Task: estimate the vdW-DF2 result for Zr2FeGaC in P4/mmm (remark: not the ground state).
Answer: volume per atom 16.7 Å³ per atom

Task: estimate the PET-OMat-S (machine-learned potential) result for ordered CdS0.25Se0.5Te0.25 in I-42m.
Answer: volume per atom 30.4 Å³ per atom

Q: What does PET-MAD-S 1.6 (machine-learned potential) give for AlB2N2Sb in P3m1?
A: The volume per atom is 11.4 Å³ per atom.

Q: What does DFT-LDA give for ordered GaP0.5As0.375Sb0.125 in P3m1?
A: The volume per atom is 21.8 Å³ per atom.

Q: What does r2SCAN meta-GGA give for Mg2Hg3Se5 in I-4m2?
A: The volume per atom is 28.2 Å³ per atom.

As measured, C6H8O5 (P2/c) at ambient pressure has a volume of 8.54 Å³/atom (203 K, diffraction).
Q: What does r2SCAN+D3(BJ) give for C6H8O5 in P2/c (P = 1 GPa)?
A: The volume per atom is 7.7 Å³ per atom.

Task: estimate the SCAN result for ordered Hf0.5Zr0.5NiAuAl in P3m1.
Answer: volume per atom 15.9 Å³ per atom

Q: What does SevenNet-l3i5 (machine-learned potential) give for Fe4Pt6CoNi in P4/mmm (P = 2 GPa)?
A: The volume per atom is 13.5 Å³ per atom.